Computed values

crystal, space group, system, theory, remark, V/N [Å^3/atom], measured
LaAs3O8, Cm, at 3 GPa, PBEsol, -, 11.2, -
TiNbMo2, Fm-3m, -, MACE-MPA-0 (machine-learned potential), -, 16.6, -
fcc Pb, -, -, PBE, -, 31.8, volume 30.33 Å³/atom (diffraction)
ordered Zr0.25Ti0.75O2, Cm, +0.8% biaxial strain in the (100) plane, PBE, -, 13.0, -
ordered TiTa0.5Nb0.5N2, P2/m, at 12 GPa, PBE, -, 9.8, -
Na2CoSnO4, C2/m, -2% biaxial strain in the (001) plane, r²SCAN, -, 11.0, -
SmPtGa3, I-4m2, -, MACE-MPA-0 (machine-learned potential), -, 18.8, -
ordered Ta0.5Nb0.5Sb, Imm2, -, revPBE, -, 22.0, -
PbAl2HfO6, I-42m, at 10 GPa, PBEsol, -, 9.9, -
ordered PbS0.25Se0.75, R-3m, +1% uniaxial strain along [11-20], PBEsol, -, 27.8, -
Se, P3121, -2% uniaxial strain along [11-20], r2SCAN+D3(BJ), doubtful: it relaxed to a cell whose proportions differ from the given one's by over 8%, 26.6, unstrained Se (P3121): volume 27.26 Å³/atom (diffraction)
AuIn2, Fm-3m, -, LDA, -, 22.5, volume 22.91 Å³/atom (diffraction)
AlN, P63/mmc, at 2 GPa, rev-vdW-DF2, -, 14.3, AlN (P63mc) at ambient pressure: volume 10.43 Å³/atom (diffraction)
TaMoN2, P-6, +1% uniaxial strain along [11-20], PBE, -, 11.3, -
zinc-blende Sn0.5Ge0.5, -, -, SevenNet-l3i5 (machine-learned potential), -, 28.9, -
Pd, -, -, PBE, -, 15.3, volume 14.75 Å³/atom (diffraction)